Task: estimate the r²SCAN result for Pd₅InTe₂ (I4/mmm, no. 139).
Answer: average volume per atom 20.0 Å³/atom

Task: estimate the r²SCAN+rVV10 result for CsTe₄ (P2₁/c, no. 14).
Answer: average volume per atom 40.5 Å³/atom

Task: estimate the r²SCAN result for Ti₅Ge₂Ta₂N₁₀ (P-3m1, no. 164).
Answer: average volume per atom 10.4 Å³/atom

Q: What does HSE06 give for Hf2TaO2N3 (Cmcm)?
A: The average volume per atom is 13.5 Å³/atom.

Task: estimate the HSE06 result for La₂FeAlO₆ (R-3, no. 148).
Answer: average volume per atom 11.5 Å³/atom

Task: estimate the r²SCAN result for RbNaLu₂O₄ (P6₃/mmc, no. 194).
Answer: average volume per atom 14.6 Å³/atom

Task: estimate the r²SCAN+rVV10 result for Ca₅Ag₄Mg₅F₂₄ (P2₁/c, no. 14).
Answer: average volume per atom 12.3 Å³/atom

Q: What does r²SCAN give for Er₂Pd₂O₇ (Fd-3m, no. 227)?
A: The average volume per atom is 11.6 Å³/atom.

Task: estimate the r²SCAN result for Rb₂CdO₂ (I4/mmm, no. 139).
Answer: average volume per atom 24.3 Å³/atom

Q: What does r²SCAN+rVV10 give for ScSb₂ (P4/nmm, no. 129)?
A: The average volume per atom is 26.1 Å³/atom.

Q: What does r²SCAN give for garnet-type Cd₃Ga₂Ge₃O₁₂?
A: The average volume per atom is 11.4 Å³/atom.

Task: estimate the r²SCAN result for LaAl2 (P63/mmc).
Answer: average volume per atom 22.5 Å³/atom

Task: estimate the r²SCAN result for YIn₂(BO₃)₃ (P-3c1, no. 165).
Answer: average volume per atom 10.9 Å³/atom

Task: estimate the r²SCAN result for TaIrGe (F-43m).
Answer: average volume per atom 17.9 Å³/atom

Q: What does r²SCAN+rVV10 give for ordered In₀.₈₇₅Al₀.₁₂₅P (F-43m, no. 216)?
A: The average volume per atom is 24.8 Å³/atom.

As measured, Y4Al2O9 (P21/c) has a volume of 13.60 Å³/atom (293 K, diffraction).
Q: What does r²SCAN give for YAM (Y₄Al₂O₉)?
A: The average volume per atom is 13.6 Å³/atom.

Q: What does r²SCAN give for MnSnAs2 (I-42d)?
A: The average volume per atom is 26.4 Å³/atom.

Task: estimate the r²SCAN result for FeCoAlSi (F-43m, no. 216).
Answer: average volume per atom 10.7 Å³/atom

Task: estimate the r²SCAN result for Lu2TaSnC2 (P63/mmc).
Answer: average volume per atom 16.4 Å³/atom

Task: estimate the r²SCAN result for YOs₂B₂ (I4/mmm, no. 139).
Answer: average volume per atom 15.1 Å³/atom

Q: What does r²SCAN give for TlScSiSeS₃ (P2₁, no. 4)?
A: The average volume per atom is 24.2 Å³/atom.

Task: estimate the r²SCAN result for Ta3Cr3C (Fd-3m).
Answer: average volume per atom 13.4 Å³/atom

Q: What does r²SCANh give for Cu₅GaSi₂Se₈ (P1, no. 1)?
A: The average volume per atom is 21.0 Å³/atom.

Task: estimate the HSE06 result for NdTbGaAlO₆ (P-1, no. 2).
Answer: average volume per atom 10.9 Å³/atom

Task: estimate the HSEsol result for Ag₇BeCdIn₂₃As₁₆Se₁₆ (P1, no. 1).
Answer: average volume per atom 27.1 Å³/atom

Task: estimate the HSE06 result for RbMgP (P4/nmm, no. 129).
Answer: average volume per atom 26.8 Å³/atom

In the lab, SnS (Pnma) shows a volume of 24.54 Å³/atom (diffraction).
Task: estimate the r²SCAN+rVV10 result for alpha-SnS (Pnma).
Answer: average volume per atom 24.6 Å³/atom

Q: What does r²SCAN+D4 give for Mo3S7Br4 (C2/m)?
A: The average volume per atom is 27.9 Å³/atom.

Q: What does r²SCAN give for Mo₇Se₈ (P-1, no. 2)?
A: The average volume per atom is 21.1 Å³/atom.

Task: estimate the r²SCAN+rVV10 result for Mg10P4N13F (Cm).
Answer: average volume per atom 10.9 Å³/atom

Task: estimate the SCAN result for Ba₃Lu₂Ag₂O₅Te₂ (I4/mmm, no. 139).
Answer: average volume per atom 20.6 Å³/atom

Experimentally, BiInO3 (Pnma) has a volume of 13.99 Å³/atom (diffraction).
Task: estimate the r²SCAN result for BiInO₃ (Pnma, no. 62).
Answer: average volume per atom 14.6 Å³/atom